We ran GGA-PBE on Ba2O3 [I41md] and found that its calculated band-gap energy is 2.96 eV. When hexagonal Na3Sb [P63/mmc] (+2% uniaxial strain along [1-100]) is calculated with GGA-PBEsol (remark: without LO-TO splitting), the highest Γ-point phonon frequency is 203 1/cm. We ran GLLB-SC on a sheet of CdI2 (-1% biaxial strain in its plane) and found that its electron effective mass m* is 0.48 mₑ. When CoNiAl [P3m1] is calculated with WC, the total magnetic moment per atom is 0.44 μB/atom. When Au2ScGaS4 [P-3m1] is calculated with r²SCAN+D3(BJ), the E_f is -1.00 eV/atom. We ran r²SCAN on CaF2-type cobalt disilicide (at 6 GPa) and found that its average DOS within approximately ±0.2 eV of the Fermi level is 0.310 states/eV per atom and its ⟨v_F⟩ is 8.075 10⁵ m/s. We ran GGA-PBE on tantalum pentoxide [I4/mmm] and found that its cell volume per atom is 19.3 Å³ per atom. Measurements on Ta2O5 (Pmmm) find a volume of 12.73 Å³/atom (diffraction). We ran GGA-PBEsol on Sc2YN3 [P-3m1] (+0.5% biaxial strain in the (0001) plane) and found that its average DOS within approximately ±0.2 eV of the Fermi level is 0.028 states/eV per atom, its ΔE vs. the undeformed cell is 0.748 meV atom⁻¹ and its average in-plane stress (tensile positive) is 2.150 GPa.